## As1 Ba1 F1 Zn1 in #129
r²SCAN results
net magnetic moment μ: 0.00 μB/atom

## NaHgF3 in R3c
DD-r²SCANH with spin-orbit coupling results
smallest vertical gap relative to the band gap Eg, both from DD-r2SCANH: 0.00 eV

## KBa2Cu3P3 in P-6m2
PBEsol results
volume: 22.4 Å^3/atom

## Au2 O4 Zn1 in #88
HSE06 results
calculated lowest direct bandgap: 2.82 eV

## Cd3 Li1 Mg1 P3 in #8
r²SCANh results
net magnetic moment μ: 0.00 μB/atom

## Ca2 I1 Na1 O6 in #14
r²SCAN results
ΔHf: -1.98 eV per atom

## Rb2 Te3 in #62
r²SCAN+rVV10 results
crystal density: 4.60 g/cc
signed distance to the hull of all other phases (positive above): -22 meV atom⁻¹
cohesive energy Ec: 2.71 eV per atom

## CaGeO3 wollastonite in P-1
DD-r²SCANH with spin-orbit coupling results
calculated VBM–CBM gap: 7.32 eV

## La1 P2 Ru2 in #139
PBEsol results
ΔHf: -1.09 eV per atom

## I2 O1 Ta1 in #12
HSE06 results
calculated lowest direct bandgap: 1.86 eV

## SrS2 in I4/mcm
HSE06+D3 results
calculated VBM–CBM gap: 2.34 eV
observed: SrS2 (C2/c): band gap = 2.47 eV (nanostructure, diffuse reflectance)

## D023 Pd3In
linear response in PBEsol results
electron-phonon coupling constant λ: 0.07